Computed values

Calculations on Li3NdBi2 (P-3m1) with DFT (r2SCAN) yield an atomic volume of 24.2 A^3/atom. When it is measured, the volume is 23.26 Å³/atom (200 K, diffraction).
With r2SCAN+D3(BJ)-ATM, we obtain for monoclinic La3GaO (C2/m) an atomic volume of 28.5 A^3/atom.
With r2SCAN+rVV10, we obtain for monoclinic TaMoS2Te2 (Pm) an atomic volume of 22.9 A^3/atom.
Calculations on orthorhombic MgHf4TiNi6 (Imm2) with DFT (PBEsol) yield an atomic volume of 14.9 A^3/atom.
Calculations on trigonal In3AlAs2Sb2 (P3m1) with PET-MAD-S 1.6 (machine-learned potential) yield an atomic volume of 30.1 A^3/atom.
Calculations on tetragonal YPdBi2 (P4/nmm) with PET-OMAD-S (machine-learned potential) yield an atomic volume of 24.3 A^3/atom.
Calculations on orthorhombic Pd5Au3 (Cmmm) with r2SCAN+rVV10 yield an atomic volume of 15.6 A^3/atom.
Calculations on triclinic TlHgInBr3Cl3 (P1) with DFT (PBEsol) yield an atomic volume of 32.0 A^3/atom.
With DFT (r2SCAN), we obtain for monoclinic SrSnS2 (Cm) an atomic volume of 26.9 A^3/atom.
With hybrid DFT (HSE06), we obtain for trigonal Ba3Se2Po (P-3m1) an atomic volume of 39.5 A^3/atom.
With DFT (PBEsol), we obtain for tetragonal Nb2Pt (I4/mcm) an atomic volume of 17.3 A^3/atom.
With DFT (r2SCAN), we obtain for Ti5VAg8 (Cmmm) (remark: not the ground state; doubtful) an atomic volume of 16.9 A^3/atom.